Simulation summary

DFT-r2SCAN predicts that LuAuSn (F-43m) has an atomic volume of 24.0 Å3/atom. Experimentally, it has a volume of 23.58 Å³/atom (diffraction). DFT-r2SCAN gives IrO<sub>6</sub>Rb<sub>4</sub> (R-3c, #167) an atomic volume of 19.3 Å3/atom. DFT-r2SCAN gives potassium hexafluoroantimonate(V) (P4<sub>2</sub>/mcm, #132) an atomic volume of 16.6 Å3/atom. DFT-r2SCAN gives Ag<sub>7</sub>Te (Fm-3m, #225) an atomic volume of 18.8 Å3/atom. DFT-r2SCAN predicts that Ca2Mg2Zn (Cmc21) has an atomic volume of 26.9 Å3/atom. DFT-r2SCAN gives La<sub>2</sub>PtZn<sub>2</sub> (C2/m, #12) an atomic volume of 24.7 Å3/atom. r2SCAN+rVV10 predicts that Ag<sub>2</sub>SSe<sub>2</sub>Te (Cc, #9) has an atomic volume of 23.0 Å3/atom. DFT-r2SCAN gives Ba4Ga4Al (P42/n) an atomic volume of 34.1 Å3/atom. DFT-r2SCAN gives AlCa<sub>6</sub>Zn<sub>5</sub> (Cmmm, #65) an atomic volume of 24.6 Å3/atom. r2SCAN+rVV10 predicts that C<sub>9</sub>H<sub>8</sub>S<sub>3</sub> (P2<sub>1</sub>2<sub>1</sub>2<sub>1</sub>, #19) has an atomic volume of 11.2 Å3/atom. r2SCAN+rVV10 gives Ba9Bi3N2 (P-3m1) an atomic volume of 35.8 Å3/atom. DFT-r2SCAN gives CoGeMgRh (F-43m, #216) an atomic volume of 13.3 Å3/atom.